Computed values

tetragonal SrHg2In2 [I4/mmm], structure optimized with r2SCAN by LAK + Boltzmann transport with a constant mean free path (remark: the same calculation in r2SCAN missed its lab check) => apparent carrier density from the size of the mean Hall coefficient at 295 K 2.91 ×10²² cm⁻³, Hall mobility at 295 K per nm of mean free path 1.42 cm²/(V s)
the reaction CHCO* → CH* + CO* on Ni(111) by harmonic transition-state theory on r2SCAN+rVV10//rev-vdW-DF2 (remark: the same calculation in rev-vdW-DF2 missed its lab check on barriers) => log10 of the forward rate constant in s⁻¹ (200 °C) 8.3, log10 of the forward rate constant in s⁻¹ (300 °C) 9.2, log10 of the forward rate constant in s⁻¹ (400 °C) 9.8, log10 of the backward rate constant in s⁻¹ (300 °C, per site at unit coverages) 3.7
tetragonal NbIr [P4/mmm] by r2SCAN (remark: the lattice has imaginary phonons at 295 K in one or more functionals) => lattice constant a 2.8623 Å, lattice constant c 3.868 Å [observed: a = 2.848, c = 3.859 Å (diffraction)]
aqueous-phase silicon–oxygen bond cleavage by HF2⁻ in hydrogen silsesquioxane modeled as the SiH3–OSiH3 cluster, plus 3 explicit H2O, etchant conc. 1 M, proceeding associatively by DLPNO-CCSD(T)/CBS//B3LYP-D4 plus ωB97M-V/SMD solvation (remark: this method missed its lab check; the change with temperature is unreliable) => log10 of the Eyring rate per bond in s⁻¹ (80 °C, 1 mol/L of etchant) 1.2
monoclinic zirconia, interstitial Li diffusion, path: the lowest for long-range travel within one plane, charge +1 by PBEsol (remark: not checked against measurements) => migration barrier 1.13 eV
a-Al2O3 with an areal fluorine density of 7.2×10¹⁴ cm⁻², reaction Al* + CO(g) → Al(CO)* at a top Al atom (originally bonded to 2 O and 2 F), 1.11 nm² slab cell by rev-vdW-DF2//r2SCAN+rVV10 (remark: not checked against measurements; a state may be metastable; one patch of a glass that a learned potential made; the surface is metastable, as it has a lower form) => reaction energy of the ligand's uptake -0.16 eV
bare (001) face of TiSi2 in the C54 structure (Strukturbericht notation), bis(acetylacetonato)dioxomolybdenum adsorbed, in-plane cell area 1.57 nm² by RPBE//r2SCAN+rVV10 (remark: not checked against measurements; includes a rearrangement of the surface; the slab has a lower form) => molecular adsorption energy (negative if bound) -1.50 eV
Co_6 on the (101) surface of α-cristobalite SiO2 bearing 4.9 F atoms per nm², lowest-energy structure found, unreacted with the surface by rev-vdW-DF2 (remark: the same calculation in r2SCAN+rVV10 missed its lab check; a cluster changed between flat and heaped in this method) => binding energy per atom against isolated adatoms (positive if bound) 2.73 eV, energy per atom relative to the bulk metal 2.30 eV, binding energy per atom against free atoms (positive if bound) 2.87 eV
H3PO4-mediated aqueous Si–N bond hydrolysis in the Si(NHSiH3)(OSiH3)(OH)-NHSiH3 cluster model of SiO_xN_y, plus 3 explicit H2O, etchant conc. 1 M, proceeding associatively by B3LYP-D4/C-PCM (remark: this method missed its lab check; ωB97M-V's Si-N barriers are far below those from measured etch rates) => Gibbs energy rise at 25 °C (between the two points that set ωB97M-V's barrier) 45.6 kJ/mol
product complex of the gas-phase protolysis IrF6 + HN(CH3)2 → Ir(N(CH3)2)F5 + HF, total spin 3/2 by ωB97M-V//ωB97X-D3(BJ) (remark: not checked against measurements; strong spin-orbit coupling is left out) => enthalpy at 298 K relative to the separated reactants -203.4 kJ/mol
gas-phase reaction In(dmae) → In + dmae, dmae: 2-dimethylaminoethoxo by a collision-limit estimate on ωB97M(2)//PBE0-D3(BJ) (remark: not checked against measurements; spin-orbit coupling is treated only roughly) => log10 of an upper bound on the high-pressure rate constant in s⁻¹ (200 °C) -25.0, log10 of an upper bound on the high-pressure rate constant in s⁻¹ (300 °C) -17.7, log10 of an upper bound on the high-pressure rate constant in s⁻¹ (400 °C) -12.5
ferroelectric Pca2_1 Hf0.5Zr0.5O2(001) film sandwiched between Nb(110) electrodes under short-circuit conditions, single-domain cation-ordered film of 8 cation layers, sharp interfaces, bcc Nb electrodes strained to the film lattice, P relative to cubic fluorite by HSE06 band edges on the r2SCAN+rVV10 line-up (remark: this method missed its lab check) => electron barrier (interface that the polarization points away from) 1.55 eV, electron barrier (interface that the polarization points toward) 1.32 eV, hole barrier (interface that the polarization points away from) 4.24 eV, hole barrier (interface that the polarization points toward) 4.47 eV
aqueous germanium–hydrogen bond oxidation in the GeH(SiH3)2–H cluster model of SiGe with H2O2 as the oxidant, +3 explicit H2O, 1 M etchant, 1-step oxidation by ωB97M-V/SMD//B3LYP-D4 (remark: this method missed its lab check; the change with temperature is unreliable; B3LYP-D4 and ωB97M-V disagree, so the saddle may be misplaced; probably too high, as this functional overestimates saddles with a long O-O bond; ωB97M-V's barriers for Ge and SiGe are far above those from measured etch rates) => Gibbs energy barrier at 80 °C (largest rise from the reactants or any minimum reached first) 172.8 kJ/mol, log10 of the Eyring rate per bond in s⁻¹ (80 °C, 1 mol/L of etchant) -12.7
amorphous HfO2 with 6.7×10¹⁴ OH/cm², reaction O-H* + HfCp2Cl2 → O-Hf(C5H5)2Cl* + HCl (HfCp2Cl2 = dichlorobis(cyclopentadienyl)hafnium) at a full inhibitor layer of acetic acid (bound by AcOH + OH* → C2H3O2* + H2O; 6.7 per nm²), less one molecule per cell,, in-plane cell area 1.19 nm² by rev-vdW-DF2//r2SCAN+rVV10 (remark: not checked against measurements; a lower path may exist; a surface atom is drawn up, over an unknown barrier; an unconfirmed saddle; one patch of a glass that a learned potential made) => transition-state energy (relative to the separated reactants) 1.40 eV, activation barrier (from the adsorbed state) 2.08 eV, shift of the transition-state energy by the inhibitor (inhibited less uninhibited surface, each at its best site) 1.74 eV
C15 YIr2 [Fd-3m], structure optimized with r2SCAN by PBEsol + Boltzmann transport with a constant relaxation time (remark: the same calculation in r2SCAN missed its lab check on Hall coefficients for a constant mean free path; the mean Hall coefficient's sign depends on the scattering that is assumed) => ordinary weak-field Hall coefficient at 295 K (negative if electron-like) -3.29 ×10⁻¹⁰ m³/C
a free-standing (01-11) film of 6 cation layers cut from hexagonal (P-3m1) La2O3, indexed on a 3.9 × 3.9 × 6.1 Å cell, 2×1 cell, with 1 NH3 taken up on each face per 55 Å² cell by r2SCAN+rVV10 (remark: not checked against measurements) => surface stress along the cell's 7.86 Å edge (positive if tensile) 1.55 N/m, surface stress perpendicular to the cell's 7.86 Å edge (positive if tensile) 0.98 N/m, magnitude of the shear surface stress along the cell's 7.86 Å edge 0.27 N/m